First-principles data

MgPbSSe [P4/mmm]; DFT-HSE06; softest optical mode frequency at q = 0 (negative if unstable): -144.3 cm-1
CdZnSSe [Pmm2]; DFT-PBEsol (remark: doubtful); static ε_r: 10.3
orthorhombic LaAg3Al2 intermetallic [No. 65]; HISS+SOC; V/N: 20.3 Å³/atom; vs expt.: LaAg3Al2 (P6/mmm): volume = 20.21 Å³/atom (diffraction)
LaB2C2 [P4/mbm]; SCAN; calculated band-gap energy: 0.00 eV
tetragonal Al4PAs2Sb [No. 111]; DFT-r2SCAN; calculated minimum direct band gap: 0.950 eV
monoclinic Zn3CdSeS2Te [No. 8]; SOGGA; calculated band-gap energy: 0.66 eV
Ga2TeS [C2/m]; rVV10; heat of formation: -0.50 eV atom⁻¹
tetragonal Y2Sc4In2PN [No. 139]; rev-vdW-DF2; heat of formation: -0.97 eV atom⁻¹
Cd2HfO4 [C2/m], +0.75% biaxial strain in the (001) plane; DFT-r2SCAN; softest optical mode frequency at q = 0 (negative if unstable): 55.60 cm-1
rhombohedral Mg2YNbO6 (magnesium yttrium niobium oxide) [No. 146]; WC (remark: doubtful: it includes the strain energy of another functional's geometry); heat of formation: -3.07 eV atom⁻¹
KAuO2 [Cmcm], +0.75% biaxial strain in the (001) plane; DFT-HSE06; calculated band-gap energy: 3.23 eV
tetragonal Bi2O2Te [No. 139], (110)-plane biaxial strain: +0.8%; DFT-r2SCAN; strain energy per atom: 1.226 meV/atom; average in-plane stress (tensile positive): 1.180 GPa
YInO2S [P4mm]; DFT-PBEsol (remark: doubtful); orientationally averaged effective hole mass (harmonic average): 0.660 m_e
cubic ZrAuGa intermetallic [No. 216]; PET-OMAD-S (machine-learned potential); heat of formation: -0.59 eV atom⁻¹
tetragonal Pb4CdS3Se2 [No. 107], +2.25% (110) biaxial strain, out-of-plane dimension fixed; DFT-r2SCAN; calculated band-gap energy: 0.64 eV
LaSb2O4Br [P4/mmm]; DFT-PBEsol; orientationally averaged effective hole mass (harmonic average): 0.704 m_e; modulus of rigidity (Hill average): 37.19 GPa; E_VRH: 95.39 GPa; elastic stiffness constant C11: 168.1 GPa; elastic stiffness constant C12: 79.73 GPa
monoclinic GaB4As5 [No. 8]; DFT-HSE06; calculated band-gap energy: 1.29 eV
CaBe2PAs [I4mm], on the lattice of SrBe2PAs; DFT-HSE06; calculated minimum direct band gap: 1.496 eV
monoclinic Y5Si (yttrium silicide) [No. 12]; DFT-r2SCAN; near-Fermi-level density of states (DOS, window half-width ≈ 0.2 eV): 1.349 states/eV per atom
LiSbTe2 [P4mm]; DFT-PBEsol; a-axis lattice constant: 4.247 Å; lattice parameter c: 6.203 Å; theoretical density: 5.698 g cm⁻³; mean NN distance: 2.847 Å
tetragonal Cs2TaOBrF4 [No. 107]; DFT-PBEsol; heat of formation: -2.83 eV atom⁻¹
monoclinic Pb2Zn2Se3Te [No. 5]; DFT-r2SCAN; V/N: 31.2 Å³/atom
trigonal Re2MoS5Te [No. 156]; r²SCAN+D3(BJ); magnetic moment: 0.11 μB/atom
tetragonal AlSb2O4Br [No. 123]; DFT-PBEsol; softest optical mode frequency at q = 0 (negative if unstable): -104.9 cm-1; mean electronic dielectric constant ε_∞: 6.512; threshold energy for strong absorption (10 per micrometer): 2.980 eV; reflectivity at 589 nm: 23.70 %; 589 nm refractive index: 2.896; extinction coefficient κ (λ = 589 nm): 0.067